First-principles data

ordered InSbS1.5Se1.5 (space group R3m) by HSE06+D3(BJ) => volume 24 Å³ per atom
2H-tungsten(IV) selenide by rVV10 => lowest optical phonon at the zone centre (negative if imaginary) 20.43 cm⁻¹, mean lattice thermal conductivity at 300 K 31.05 W/(m K), lattice thermal conductivity across the c axis at 300 K 45.25 W/(m K), lattice thermal conductivity along the c axis at 300 K 2.658 W/(m K), mean lattice thermal conductivity at 300 K with a single isotope of each element 33.15 W/(m K) [experiment: thermal conductivity 40 W/(m K) (in the basal plane, 295 K, time-domain thermoreflectance), thermal conductivity 2.45 W/(m K) (along c, 295 K, time-domain thermoreflectance)]